| Compound | Symmetry | Case | Method | Mean atomic volume [A^3/atom] | experimental value |
|---|---|---|---|---|---|
| Pd | Fm-3m | - | MEAM (force field) | 14.7 | volume 14.71 Å³/atom (diffraction) |
| tetragonal GeSb2Se2Te2 | I-4m2 | - | optB86b-vdW | 29.5 | - |
| orthorhombic VTiGe2Si2 | F222 | - | PET-OMat-S (machine-learned potential) | 14.5 | - |
| orthorhombic Ta2AuLi | Pmmm | - | PBE | 16.8 | - |
| rhombohedral Ni3Cu3Sn2 | R3m | 20 GPa | PET-OMat-S (machine-learned potential) | 12.2 | - |
| Ga3PAs2 | Cm | +1.2% uniaxial strain along [001] | GFN1-xTB (tight binding) | 23.6 | - |
| hexagonal V2WMoS8 | P-6m2 | -1.5% (0001) biaxial strain | rev-vdW-DF2 | 17.1 | - |
| FePtNi6 | Fm-3m | -4.5% uniaxial strain along [111] | MACE-MPA-0 (machine-learned potential) | 11.5 | - |
| trigonal RuZr3Ni2Si3 | P3m1 | - | r2SCAN+rVV10 | 17.0 | - |
| tetragonal SrCaTi2O6 | P4/mmm | - | rigid-ion Morse (force field) | 11.7 | - |
| rutile-type manganous fluoride | - | - | PBE | 13.5 | volume 13.11 Å³/atom (diffraction) |
| tetragonal Si2C3 | I-4m2 | +1.2% strain applied along the [001] axis | LAK | 9.6 | - |